DFT results

We ran PET-OMat-S (machine-learned potential) on Mn2LaSiGeC [P4mm] and found that its average volume per atom is 14.4 Å3/atom.
When SbCr2AlO6 [R3] is calculated with DFT-PBEsol, the average volume per atom is 10.4 Å3/atom.
When TiAl2 [I41/amd] (at 5 GPa) is calculated with DFT-PBEsol, the average volume per atom is 14.9 Å3/atom. As measured, TiAl2 (Cmmm) at ambient pressure has a volume of 16.09 Å³/atom (diffraction).
When Ba3Sb2Si2 [Immm] is calculated with PET-OMat-S (machine-learned potential), the average volume per atom is 34.8 Å3/atom.
When ordered Mg0.25Hg0.75S0.5Se0.5 [R3m] (+1% biaxial strain parallel to (0001)) is calculated with MACE-MPA-0 (machine-learned potential), the average volume per atom is 28.4 Å3/atom.
We ran DFT-PBEsol on NiPd3Ti2Ge3 [Amm2] (-0.75% biaxial strain parallel to (001)) and found that its average volume per atom is 14.7 Å3/atom.
We ran DFT (r2SCAN) on SnGe4Se3Te2 [I4mm] and found that its average volume per atom is 25.9 Å3/atom.
We ran MACE-MPA-0 (machine-learned potential) on AlMn3Ta2 [Cmmm] (+2.4% biaxial strain parallel to (001)) and found that its average volume per atom is 14.3 Å3/atom.
When Ru5Ta2 [R-3m] is calculated with DFT (r2SCAN), the average volume per atom is 14.8 Å3/atom.
When CuAu [Pm-3m] (+2.4% biaxial strain parallel to (001)) is calculated with AM05, the average volume per atom is 14.4 Å3/atom. When unstrained CuAu (P4/mmm) is measured, the volume is 14.39 Å³/atom (diffraction).
When Ga4In2AsPSb4 [Cm] is calculated with DFT-PBEsol, the average volume per atom is 28.1 Å3/atom.
We ran rVV10 on gray As (+1% uniaxial strain parallel to [1-100]) and found that its average volume per atom is 23.9 Å3/atom. When unstrained As (R-3m) is measured, the volume is 21.52 Å³/atom (299 K, diffraction).
When V5CoSi2 [P-4m2] (+2.4% uniaxial strain along [110]) is calculated with DFT-PBEsol, the average volume per atom is 12.3 Å3/atom.
We ran hybrid DFT (HSE06) on In5Ru6P [Immm] and found that its average volume per atom is 15.6 Å3/atom.
When Ga3InN3Sb [Cm] is calculated with DFT-PBEsol, the average volume per atom is 15.8 Å3/atom.
We ran DFT (r2SCAN) on Li4Au4Pt [I4/mmm] and found that its average volume per atom is 15.3 Å3/atom.
When CO2 phase III (+2.25% biaxial strain parallel to (010)) is calculated with r2SCAN+D3(BJ), the average volume per atom is 14.4 Å3/atom. When unstrained CO2 (Pa-3) is measured, the volume is 14.82 Å³/atom (150 K, diffraction).
We ran MACE-MPA-0 (machine-learned potential) on Nb2Ca3O8 [R-3m] and found that its average volume per atom is 15.2 Å3/atom.
When MnP-type ZrTe (external pressure of 2 GPa) is calculated with MACE-MPA-0 (machine-learned potential), the average volume per atom is 24.0 Å3/atom. When ZrTe (Pnma) at ambient pressure is measured, the volume is 24.20 Å³/atom (293 K, diffraction).
We ran DFT-PBEsol on PtRh5Co2 [I4/mmm] and found that its average volume per atom is 13.1 Å3/atom.
We ran DFT-PBEsol on CrIr2 [Cm] and found that its average volume per atom is 13.2 Å3/atom.
We ran r2SCAN+D3(BJ) on ordered In0.5Ga0.5Te0.5S0.5 [Pm] (Pm site ordering, fraction of unlike pairs = 100%) and found that its average volume per atom is 28.4 Å3/atom.
When Mn2Pd4InAs [R-3m] is calculated with DFT (r2SCAN), the average volume per atom is 15.7 Å3/atom.
When ZrCr2AlC2 [P63/mmc] is calculated with r2SCAN+rVV10, the average volume per atom is 12.4 Å3/atom.
When Pd7Ta [Fm-3m] is calculated with DFT-PBEsol, the average volume per atom is 14.8 Å3/atom.
When BiCoO3 [Pm-3m] is calculated with AM05 (remark: doubtful), the average volume per atom is 10.7 Å3/atom.
We ran r2SCAN+D3(BJ) on TaS2 [R-3m] and found that its average volume per atom is 19.5 Å3/atom. Experiment gives TaS2 (Fmm2) a volume of 35.06 Å³/atom (diffraction).
We ran GFN1-xTB (tight binding) on ordered Sn0.6Ge0.4 [Imm2] (-1.5% uniaxial strain parallel to [001]) and found that its average volume per atom is 28.7 Å3/atom.
When Rh7Ag [Fm-3m] is calculated with PET-OMat-S (machine-learned potential), the average volume per atom is 14.4 Å3/atom.
We ran DFT-PBEsol on HgPbSTe [R3m] and found that its average volume per atom is 33.6 Å3/atom.
We ran PET-OMat-S (machine-learned potential) on Ca2Si3O8 [C2/m] (-0.5% biaxial strain parallel to (001)) and found that its average volume per atom is 10.7 Å3/atom.
We ran DFT-PBEsol on Al3Ag [P63/mmc] and found that its average volume per atom is 17.9 Å3/atom.